Simulation summary

1. Ni₅LiP [P4/mmm, tetragonal], uniaxial [110] strain of +4.5%, laterally clamped: r2SCAN-L total magnetic moment per atom 0.13 μB per atom
2. Mn₂NiSn [P4/mmm, tetragonal]: HISS (remark: doubtful: it relaxed to a cell whose proportions differ from the given one's by over 8%) total magnetic moment per atom 2.42 μB per atom; vs expt.: Mn2NiSn (alloy, Fm-3m): saturation moment per atom 0.7 μB (3 K, SQUID M(H) extrapolated from 7 T to zero field)